Computed values

When rock-salt ZrN (+1.2% equibiaxial strain in (001)) is calculated with PET-MAD-S 1.6 (machine-learned potential), the volume is 12.4 A^3/atom. Measurements on unstrained ZrN (Fm-3m) find a volume of 11.99 Å³/atom (diffraction).
When InGaNAs [P3m1, No. 156] (ε = +2.4% along [0001], all other strain components zero) is calculated with DFT-PBEsol, the DOS within ~0.2 eV of E_F is 0.121 states/eV per atom, the E(ε) − E(0) is 5.668 meV per atom and the tension-positive uniaxial stress is 4.075 GPa.
We ran GLLB-SC on SnGe5N8 [F-43m] (+0.8% uniaxial strain along [001]) (remark: doubtful) and found that its hole effective mass (harmonic mean over directions) is 0.959 m₀.
When TlTaS3 [Pnma] (+1.5% uniaxial strain along [100]) is calculated with DFT-PBEsol, the volume is 22.4 A^3/atom. In the lab, unstrained TlTaS3 (Pnma) shows a volume of 22.97 Å³/atom (diffraction).
When AgInCl4 [C2/m, No. 12] (+0.75% equibiaxial strain in (100)) is calculated with DFT (LDA), the lowest zone-center optical phonon frequency (negative if imaginary) is 35.36 cm-1.
When RuAsP [Pmn21, No. 31] (-0.75% uniaxial deformation along [001]) is calculated with DFT-HSE06, the calculated band gap is 1.12 eV. When unstrained RuAsP (phase not stated) is measured, the optical gap is 0.8 eV (298 K, approximate, sintered powder, diffuse reflectance).
We ran DFT-HSE06 on InGaAlSb3 [P3m1] (+2.25% uniaxial strain along [1-100]) (remark: doubtful: it includes the strain energy of another functional's geometry) and found that its E(ε) − E(0) is 2.547 meV per atom.
We ran rev-vdW-DF2 on SnSSe [P3m1, No. 156] (P3m1-type order, 10% pairs of dissimilar atoms) and found that its calculated band gap is 0.45 eV. Measurements on SnSSe (alloy, P-3m1) find a band gap of 1.59 eV (nanostructure, diffuse reflectance).
We ran PET-MAD-S 1.6 (machine-learned potential) on ordered Sn0.25Ge0.375Si0.375 [Cm, No. 8] and found that its isotropic shear modulus μ (Hill approximation) is 37.07 GPa and its E_VRH is 93.02 GPa.
We ran MACE-MPA-0 (machine-learned potential) on LuGaAl2O6 [R3] and found that its lowest zone-center optical phonon frequency (negative if imaginary) is 144.1 cm-1.
When ordered GaTe0.5Se0.5 [R3m, No. 160] is calculated with PET-OMAD-S+D3(BJ) (machine-learned potential), the volume is 25.4 A^3/atom.
When EuW4Si2 [Pnnm] is calculated with PBE+U, the maximum spin magnetic moment on a single atom is 6.660 Bohr magnetons.
When ScZnAlO4 [R3m, No. 160] is calculated with MACE-MPA-0 (machine-learned potential), the lowest zone-center optical phonon frequency (negative if imaginary) is 104.4 cm-1.
When HfMoTi2O8 [C222, No. 21] is calculated with PET-OMat-S (machine-learned potential) (remark: without LO-TO splitting), the highest Γ-point phonon frequency is 776 cm-1.
When a two-dimensional (2D) nanosheet of Sb2OS2 (uniaxial ΔL/L_0 = +2.4% along the in-plane direction orthogonal to a shortest lattice vector) is calculated with DFT-HSE06, the electron affinity (EA) is 3.14 eV.
When TaMo2Cu2Al6 [Cm, No. 8] is calculated with DFT-PBE, the shortest center-to-vertex distance in the Mo coordination polyhedron is 2.624 Å and the first-shell Mo bond distance (max.) is 2.947 Å.